Simulation summary

Calculations on CuLiB<sub>2</sub>C<sub>2</sub> (space group P-3m1) with PET-OMat-S (machine-learned potential) yield a cell volume per atom of 7.9 Å3/atom.

Calculations on Sc<sub>2</sub>O<sub>3</sub> (space group R3m) with PBE yield a calculated lowest direct bandgap of 3.588 eV. As measured, Sc2O3 (Ia-3) has a band gap of 6.0 eV (approximate).

Calculations on Al<sub>2</sub>BiLaO<sub>6</sub> (space group P4/nbm) with r2SCAN+rVV10 (remark: doubtful: it includes the strain energy of another functional's geometry) yield a formation energy of -3.07 eV per atom.

With PET-OMAD-S (machine-learned potential), we obtain for ZrHfSiGe (space group Pmm2) a lowest zone-centre optic mode frequency (negative when imaginary) of -59.20 cm-1.

Calculations on wurtzite InN (space group P63mc) (+3% uniaxial strain along [0001]) with PBE yield a lattice parameter a of 3.557 Å, a unit cell dimension c of 5.965 Å, a crystal density of 6.546 g cm⁻³, an average nearest-neighbor distance of 2.191 Å, a min. In–1NN distance of 2.191 Å and a longest In bond length in the first coordination shell of 2.219 Å. Measurements on unstrained InN (P63mc) find a = 3.545 Å (300 K). Measurements on unstrained InN (hexagonal, P63mc) find a density of 6.88 g/cm³ (298 K).

With PBEsol, we obtain for MoW<sub>2</sub>Ta (space group P2/m) (+1% [010] uniaxial strain) a cell volume per atom of 16.0 Å3/atom.

Calculations on Fe<sub>6</sub>LiGe<sub>4</sub> (space group R-3m) (under biaxial strain of +1.5% in the (0001) plane, other dimensions fixed) with PBEsol (remark: doubtful: the average over energy may be far from the value at the Fermi level itself, and can even change the other way) yield a DOS within ~0.4 eV of E<sub>F</sub> of 0.773 states/eV per atom and a spin polarization near E<sub>F</sub> of -40.98 %.

With SevenNet-l3i5+D3(BJ) (machine-learned potential), we obtain for wurtzite AlAs (space group P6<sub>3</sub>mc) ((10-10)-plane biaxial strain: -1%) (remark: without LO-TO splitting) a maximum zone-center phonon frequency (no LO-TO splitting) of 369 cm-1. Experimentally, unstrained AlAs (zinc blende, F-43m) has a highest zone-centre phonon of 363 cm⁻¹ (Raman).

With r2SCAN+rVV10, we obtain for Bi2S2Te (space group I41md) a calculated lowest direct bandgap of 1.464 eV.

With r²SCAN, we obtain for Al<sub>3</sub>Zr<sub>3</sub>C<sub>5</sub> (space group P6<sub>3</sub>/mmc) (at p = 6 GPa) a volume change of -2.723 %.

Calculations on wurtzite CdS (shear strain of +6.75% between the [11-20] and [0001] directions) with LDA yield a lowest zone-centre optic mode frequency (negative when imaginary) of 41.95 cm-1.

With r²SCAN, we obtain for a two-dimensional (2D) nanosheet of ordered In<sub>0.5</sub>Ga<sub>0.5</sub>S (remark: doubtful) an ionization energy of 6.44 eV.

Calculations on 4H-Au (space group P63/mmc) with PBEsol yield a crystal density of 19.23 g cm⁻³, an average nearest-neighbor distance of 2.868 Å, a lattice parameter a of 2.868 Å, a unit cell dimension c of 9.547 Å and a ⟨d⟩ from the Au site to its 12 NNs of 2.887 Å. When Au (ccp, Fm-3m) is measured, the density is 19.32 g/cm³ (293 K).

With LDA, we obtain for ZrPbS<sub>3</sub> (space group Pnma) ((010)-plane biaxial strain: -3.6%) a calculated E<sub>gap</sub> of 1.05 eV.

Calculations on NiInSrO<sub>4</sub> (space group Pnma) with r²SCAN yield a net magnetization of 0.00 Bohr magnetons per atom.

Calculations on monoclinic NiNaO<sub>2</sub> ((001)-plane biaxial strain: -1.2%) with LDA yield a DOS within ~0.2 eV of E<sub>F</sub> of 0.314 states/eV per atom, an average electron speed at the Fermi level of 1.403 10⁵ m/s, a spin polarization near E<sub>F</sub> of 76.24 % and a maximum spin magnetic moment on a single atom of 0.694 μB. In the lab, unstrained NiNaO2 (monoclinic Jahn-Teller distorted layered structure, C2/m) shows an ordered moment of 1 μB (powder, for Ni, neutron diffraction).

Calculations on ordered Na<sub>0.25</sub>Rb<sub>0.75</sub>H (space group Pmmm) (-0.5% [010] uniaxial strain) with HSE06@PBE yield a calculated lowest direct bandgap of 3.340 eV.

Calculations on a sheet of VSeTe (on the lattice of MoSeTe) with HSE06 (remark: doubtful) yield an EA of 5.15 eV.

Calculations on InNaS<sub>2</sub> (space group R-3m) ((0001)-plane biaxial strain: +2.4%) with GW (G0W0 from PBE) yield a calculated lowest direct bandgap of 2.744 eV.

Calculations on CuPtAg (space group P3m1) with EAM (force field) yield a lowest zone-centre optic mode frequency (negative when imaginary) of 64.37 cm-1.

Calculations on ordered InAs<sub>0.75</sub>P<sub>0.25</sub> (space group P-43m) with MACE-MPA-0 (machine-learned potential) yield a formation energy of -0.24 eV per atom.

With SevenNet-0 (machine-learned potential), we obtain for ZrSiO<sub>4</sub> (space group P-4m2) a formation energy of -2.54 eV per atom. Measurements on ZrSiO4 (zircon, I41/amd) find a formation enthalpy of -2033.4 kJ/mol (298 K).

Calculations on AlB<sub>3</sub>N<sub>4</sub> (space group Pm) (shear strain of +1.8% between the [100] and [010] directions) with PET-MAD-S 1.6 (machine-learned potential) yield a ΔE vs. the undeformed cell of 1.813 meV per atom and a tangential stress of 4.165 GPa.

Calculations on spinel V<sub>2</sub>CuS<sub>4</sub> (at p = 1.5 GPa) with PBEsol yield a lattice parameter a of 9.684 Å, a crystal density of 4.295 g cm⁻³ and an average nearest-neighbor distance of 2.239 Å. Experiment gives V2CuS4 (Fd-3m) at ambient pressure a = 9.808 Å (295 K, powder X-ray diffraction). Experiment gives V2CuS4 (spinel, Fd-3m) at ambient pressure a density of 4.12 g/cm³ (X-ray density).